DFT results

As measured, TaSe2 (P63/mmc) has a work function of 5.5 eV (film, 4 layers, in-situ ultraviolet photoemission). Calculations on a 2D sheet of hexagonal TaSe2 (P63/mmc) (2L) with PBE+D3(BJ) yield a work function φ of 5.40 eV.

With DFT-r2SCAN, we obtain for hexagonal WSn2 (0001) (P6222) (film thickness 7.5 Å) a surface energy σ of 1.08 J/m^2.

With MACE-MPA-0 (machine-learned potential), we obtain for tetragonal RuRhCo2 (1 1 0) (P4/mmm) (film thickness 5.6 Å) a surface energy σ of 2.45 J/m^2.

As measured, Se (P21/c) has a volume of 29.25 Å³/atom (150 K, diffraction). With PBE+D3(BJ), we obtain for Se (C2) a V/N of 24.5 Å^3/atom.

With DFT-r2SCAN, we obtain for orthorhombic TiSi (0 1 0) (Cmmm) (film thickness 8.2 Å) an electronic density of states near the Fermi level (within about 0.2 eV) of 0.737 states/eV per atom.

With DFT-HSE06, we obtain for rhombohedral Fe2O3 (10-11) (R-3c) (film thickness 5.8 Å) a maximum atom-resolved spin moment of 2.484 Bohr magnetons.

Calculations on the (100) surface of CrSnO4 (Cmmm) (6.5 Å film) with DFT-PBEsol yield a maximum atom-resolved spin moment of 2.038 Bohr magnetons.

Calculations on a film, in (100) orientation, of K5Ba2Sb3 (roughly 9 angstroms thick, using the ordered phase's crystallographic axes, outermost potassium atoms replaced by sodium) with DFT-PBEsol yield a computed E_g of 0.00 eV.